DFT results

Calculations on Ba6SiN2Te [P-6m2] with DFT (PBE) yield a mass density of 5.054 g/cc, an average nearest-neighbor distance ⟨dNN⟩ of 2.902 Å, a lattice parameter a of 7.566 Å, a c of 6.678 Å and a mean bond length between the Si site and its 12 nearest neighbours of 3.901 Å.
With DFT (PBEsol), we obtain for HfSnO4 [P21/c] (+1% uniaxial strain along [001]) a volume of 12.3 A^3/atom.
Calculations on CuPt-ordered GaAlAs2 [R3m] (+3.6% biaxial strain in the (0001) plane, other dimensions held) with SevenNet-0 (machine-learned potential) yield a ΔE vs. the undeformed cell of 25.81 meV/atom and an average in-plane stress (σxx + σyy)/2 (tensile > 0) of 4.407 GPa.
With DFT (PBEsol), we obtain for GeHf2O6 [C222] (at 2 GPa) an average electron effective mass of 0.61 m0.
Calculations on InAuPdSn [P3m1] with DFT (PBEsol) yield a volume of 20.8 A^3/atom.
With SCAN, we obtain for K2CaC2O6 [R-3m] (-0.5% biaxial strain in the (0001) plane) an average electron effective mass of 0.78 m0.
Calculations on a free-standing 2D crystal of VSe2 (biaxial in-plane strain ε = +2.4%) with r2SCAN meta-GGA (remark: not the ground state; doubtful) yield a near-Fermi-level density of states (DOS, window half-width ≈ 0.2 eV) of 0.495 states/eV per atom.
Calculations on NiSi3P4 [I-42m] ((110)-plane biaxial strain: +0.75%) with DFT (PBEsol) yield a ΔE vs. the undeformed cell of 1.355 meV/atom and an average in-plane stress (σxx + σyy)/2 (tensile > 0) of 1.704 GPa.
Calculations on 2H-BaMnO3 [P63/mmc] with DFT (PBEsol) (remark: not the ground state) yield a volume of 13.5 A^3/atom. Experiment gives it a volume of 13.54 Å³/atom (diffraction).
With DFT (PBE), we obtain for a sheet of HfWSe4 (remark: doubtful) a near-Fermi-level density of states (DOS, window half-width ≈ 0.2 eV) of 0.515 states/eV per atom.
With DFT (PBEsol), we obtain for V2N [P-31m] (keeping the Nb2N lattice) an average nearest-neighbor distance ⟨dNN⟩ of 2.121 Å and a mean bond length between the V site and its 3 nearest neighbours of 2.130 Å.
Calculations on SrZnSn2O6 [R3] (on the lattice of ZnCdSn2O6) with DFT (PBEsol) yield a calculated band-gap energy of 1.82 eV.
With DFT (PBEsol), we obtain for ZrSiC2 [R3m] (+1.5% uniaxial deformation along [0001]) (remark: without LO-TO splitting) a highest phonon wavenumber at q = 0 (without LO–TO splitting) of 744 1/cm.
Calculations on BPS4 [I222] ((001)-plane biaxial strain: +3.6%) with rev-vdW-DF2 (remark: without LO-TO splitting) yield a highest phonon wavenumber at q = 0 (without LO–TO splitting) of 683 1/cm.
Calculations on SnZnS2 [P-6m2] with vdW-DF2 yield an average electron effective mass of 0.27 m0.
Calculations on CaNi5 [P6/mmm] with r²SCAN+rVV10 yield a near-Fermi-level density of states (DOS, window half-width ≈ 0.2 eV) of 0.885 states/eV per atom, a spin polarisation near the Fermi level of -69.08 % and a maximum local spin moment of 0.575 Bohr magnetons.